Simulation summary

At the PW91 level, Mg2CdZnO4 (P4mm) shows a mean electron effective mass of 0.25 electron masses.
According to PBEsol+U, MgO (F-43m) has a shear modulus (Hill average) of 45.61 GPa, a Young's modulus (Hill average) of 121.4 GPa, an elastic constant C11 of 145.7 GPa, an elastic constant C12 of 106.7 GPa and an elastic constant C44 of 79.64 GPa. Experiment gives MgO (Fm-3m) a Young's modulus of 310 GPa (at room temperature, on a single crystal). Experiment gives MgO (periclase (rocksalt), Fm-3m) a shear modulus of 130.2 GPa (298 K, adiabatic).
According to GFN1-xTB (tight binding), Mo4S7Se (P3m1, trigonal) (ε_biax = -0.5% in the (0001) plane) (remark: doubtful: it relaxed to a cell whose proportions differ from the given one's by over 8%) has a computed band gap of 0.53 eV.
At the HSE06 level, InS (C2/m) (+1% biaxial strain in the (010) plane) shows a computed band gap of 1.34 eV. Experimentally, unstrained InS (β, orthorhombic, Pnnm) has a band gap of 2.07 eV (indirect).
At the PBEsol level, vacancy-ordered double perovskite Rb2TiCl6 (Fm-3m, cubic) shows a density of 2.963 g/cm³, a mean distance to the nearest neighbour of 2.595 Å, a lattice constant a of 9.889 Å and a mean distance from the Rb site to its 12 nearest neighbours of 3.499 Å. Measurements on it find a density of 2.92 g/cm³ (298 K) and a = 9.94 Å (K2PtCl6 type (J1_1)).
At the r²SCAN+rVV10 level, W3NbS4Te4 (Pm, monoclinic) (ε_biax = +2.4% in the (010) plane) shows a density of states within about 0.4 eV of the Fermi level of 0.321 states/eV per atom.
At the PBEsol level, Ge-I (remark: without LO-TO splitting) shows a highest zone-center phonon frequency of 300 cm⁻¹. In the lab, Ge (Fd-3m) shows a highest zone-centre phonon of 300.7 cm⁻¹ (diamond, single crystal, 298 K, Raman scattering).
At the PBE level, PdCo5 (P-6m2) (-1.2% biaxial strain in the (11-20) plane) shows a density of states within about 0.2 eV of the Fermi level of 0.917 states/eV per atom, a spin polarisation near the Fermi level of -65.72 %, a largest spin moment on one atom of 1.754 μB, an energy relative to the unstrained cell of 3.669 meV/atom and a mean in-plane stress, positive in tension of -4.166 GPa.